Computed values

| Compound | Space group | System | Functional | Remark | Result | expt. |
|---|---|---|---|---|---|---|
| Cd2HgSeTe2 | P3m1 | neutral Hg vacancy (site 1 of 2), 36-atom cell | r2SCAN0 | - | calculated widest DOS gap near the Fermi level E_F 0.553 eV; calculated HOMO-LUMO energy gap ΔE_HL 0.000 eV; largest local spin magnetic moment μ_spin 0.081 Bohr magnetons | - |
| YCo2BGe | - | (100) film, about 7 Å thick (on the ordered crystal's own axes), with Cu for the outermost Co | DFT (PBEsol) | - | average nearest-neighbor distance 2.166 Å; distance between the outermost atomic planes 5.800 Å; distance from a substituent to the closest unsubstituted atom of the slab 2.083 Å | - |
| InAl₆Sb₇ | #160 | neutral missing antimony atom (site 6 of 7), 42-atom supercell, elemental reference states | BEEF-vdW | doubtful: it includes the strain energy of another functional's geometry | formation energy E_f 3.0 eV | - |
| YPdZnGe₂ | #119 | palladium-site lithium, 1/5 substitution | DFT (PBEsol) | - | ΔE_sub 0.7 eV | - |
| Nb4SnC2S | P-6m2 | - | hybrid DFT (HSE06) | doubtful: it includes the strain energy of another functional's geometry | formation enthalpy -0.8 eV atom⁻¹ | - |
| Cu₂ZnSiS₂Te₂ | #42 | sulfur-site chlorine, 1/8 substitution | DFT (PBEsol) | doubtful | cell spin magnetic moment 0.323 Bohr magnetons; largest local spin magnetic moment μ_spin 0.034 Bohr magnetons | - |
| RbAgBr3 | I4/m | neutral Ag vacancy (site 2 of 2), 30-atom cell | DFT (r2SCAN) | - | N(E) within ~0.4 eV of E_F 0.352 states/eV per atom | - |
| L10 FeNi | #123 | - | DFT (PBEsol) | - | volume per atom 11 A^3/atom | volume 11.49 Å³/atom (diffraction) |
| LaZnIn | #186 | indium-site silver, 1/8 substitution | DFT (r2SCAN) | - | N(E) within ~0.4 eV of E_F 0.451 states/eV per atom | - |
| TaTi₄C₅ | #87 | carbon-site silicon (next to 2 Ta and 4 Ti), 1/15 substitution | r2SCAN+SOC | - | N(E) within ~0.4 eV of E_F 0.220 states/eV per atom | - |
| SrTiN₂(100) surface | #129 | 5.8-Å-thick slab | hybrid DFT (HSE06) | - | electron affinity χ 1.4 eV | - |
| Y3AsTe2 | P-3m1 | Sc substituting for Y (next to 3 As and 3 Te), 1 in 12 | TM | - | N(E) within ~0.4 eV of E_F 0.505 states/eV per atom | - |